* HfTiO4 (C2): MACE-MPA-0+D3(BJ) (machine-learned potential) ΔEf -3.48 eV/atom; vs measured: HfTiO4 (orthorhombic alpha-PbO2 type, disordered, Pbcn): formation enthalpy = -2034 kJ/mol (powder, 298 K, oxide-melt solution calorimetry with tabulated oxide enthalpies)
* triclinic Al3As3Ga2Sb2 (P1), Al_Ga⁰ center (next to 4 As), 30-atom cell, from the pure elements: SevenNet-l3i5 (machine-learned potential) defect formation enthalpy ΔHf -0.28 eV
* hexagonal Cd3Se2Te (P63mc), (10-10) facet, 11.4 Å film: PBE+D3(BJ) E_vac − E_CBM 4.39 eV
* chalcopyrite CuGaSe2, (110) facet, 5.9 Å film: WC surface energy γ 0.43 J m-2